Computed values

NaInTeSe in I212121 / r2SCAN / volume per atom: 34 Å³/atom
monoclinic lithium orthoantimonate (Li3SbO4) in No. 12 / r2SCAN / volume per atom: 9 Å³/atom; vs experiment: Li3SbO4 (P2/c): volume 9.49 Å³/atom (293 K, diffraction)